Computed values

SnSb₂O₄ [No. 166], at 0.5 GPa; PBE+D3(BJ); V/N 15.8 Å³/atom
defect chalcopyrite CdAl₂S₄ [No. 82]; PBE; V/N 23.3 Å³/atom; vs observed: volume 22.82 Å³/atom (diffraction)
PtNiGeSi [No. 6], -1% (010) biaxial strain; MACE-MPA-0 (machine-learned potential); V/N 14.4 Å³/atom
ordered TiGa₀.₅Al₀.₅ [No. 123], +2.25% (001) biaxial strain; PBE; V/N 16.4 Å³/atom
ordered Sn₀.₅Ge₀.₅O₂ [No. 119], uniaxial strain ε = +1.2% along [001]; PET-OMAD-S (machine-learned potential); V/N 12.2 Å³/atom
simple cubic Sn, initial structure: R3̄m; PET-OMat-S (machine-learned potential); V/N 29.4 Å³/atom; vs observed: Sn (I41/amd): volume 27.05 Å³/atom (diffraction)
CoIr₂PdSi₄ [No. 6], at 12 GPa; r2SCAN; V/N 13.1 Å³/atom
Nb₃WMo₃ [No. 160], +1% (0001) biaxial strain; PET-OMAD-S (machine-learned potential); V/N 16.9 Å³/atom
Na₆Sn₂S₇ [No. 15], -2.25% (100) biaxial strain; PET-OMAD-S (machine-learned potential); V/N 24.1 Å³/atom; vs observed: unstrained Na6Sn2S7 (C2/c): volume 24.72 Å³/atom (diffraction)
Tl₅Bi₃ [No. 140], uniaxial strain ε = -0.75% along [100]; LDA; V/N 29.1 Å³/atom
InGaAlP₃ [No. 156]; PBE+D3; V/N 22.4 Å³/atom
ordered Sc₀.₅In₀.₅N [No. 166]; rev-vdW-DF2; V/N 12.2 Å³/atom
MgZn₂O₃ [No. 164], +3% (0001) biaxial strain; PBE; V/N 10.4 Å³/atom
TaNb₄CN₄ [No. 187]; PET-OMAD-S (machine-learned potential); V/N 10.8 Å³/atom
VAl [No. 187]; revPBE; V/N 14.8 Å³/atom
1T-PtSe₂ [No. 164], uniaxial strain ε = -1% along [11̄00]; PBE+D3(BJ); V/N 19.7 Å³/atom; vs observed: unstrained PtSe2 (P-3m1): volume 20.18 Å³/atom (diffraction)
Fe₂Co₃Ni₃ [No. 99], uniaxial strain ε = -2.25% along [110]; PBEsol; V/N 10.5 Å³/atom
PtPd₂Ni₅Si₈ [No. 6]; PBEsol; V/N 12.9 Å³/atom
TiSn₂PtS₈ [No. 10], uniaxial strain ε = -0.75% along [100]; PBE+D3(BJ); V/N 20.2 Å³/atom
Cu₂GeSe₃ [No. 9]; SevenNet-l3i5 (machine-learned potential); V/N 22.3 Å³/atom; vs observed: volume 21.48 Å³/atom (293 K, diffraction)
CrBr₂ [No. 2], +0.5% (001) biaxial strain; PBE+D3(BJ); V/N 25.8 Å³/atom
In₂Ga₂Al₃P₇ [No. 119]; PBEsol; V/N 21.7 Å³/atom
Ti₂Ru₄PtAl₃ [No. 160], uniaxial strain ε = -3% along [0001]; r2SCAN+rVV10; V/N 13.6 Å³/atom
GeSb₂Se₄ [No. 166]; PBEsol; V/N 23.4 Å³/atom